Calculated properties

[r2SCAN] rhombohedral BaTiO3 [R3m]: volume = 13.0 Å³ per atom [measured: volume = 12.84 Å³/atom (diffraction)]
[r2SCAN] Zr1.25Ti3.75Ge3 [P63/mcm], randomly substituted solid solution: volume = 17.0 Å³ per atom
[r²SCAN+rVV10] Fe0.25Cd0.75Se [P63mc], randomly substituted solid solution: volume = 26.8 Å³ per atom
[r²SCAN+rVV10] HgS0.738Te0.262 [P3221], random alloy: volume = 26.0 Å³ per atom